Calculated properties

formula, symmetry, case, measured, theory, volume per atom [A^3/atom]
tetragonal Ca2IrAgN, No. 123, -, -, MACE-MPA-0 (machine-learned potential), 19.6
rhombohedral PtCoO2, No. 166, -, -, SG4, 10.1
Mg3CdO4, Cmmm, at 15 GPa, -, BEEF-vdW, 9.9
orthorhombic PtCu3, No. 65, -, -, LDA, 12.1
tetragonal La2SnSe, No. 123, -, -, PBEsol, 30.8
Hf5TiIn2, C222, -, -, PBEsol, 20.5
trigonal Nb2PtS4Se2, No. 156, -, -, HSE06+D3(BJ), 18.7
CdTe, -, biaxially strained by -1% in the (110) plane, unstrained CdTe (F-43m): volume = 34.01 Å³/atom (diffraction), PET-OMAD-S+D3(BJ) (machine-learned potential), 32.6
CuNO3, R-3c, -, -, HSE06, 10.8
monoclinic Cd2Zn2TeS3, No. 8, -, -, HSE06, 24.7
orthorhombic LaScO3, Pnma, -0.8% biaxial strain in the (001) plane, unstrained LaScO3 (Pnma): volume = 13.31 Å³/atom (diffraction), PBEsol, 12.9
monoclinic In2S3, No. 15, -, In2S3 (R-3c): volume = 21.83 Å³/atom (diffraction), PET-OMat-S+D3(BJ) (machine-learned potential), 22.6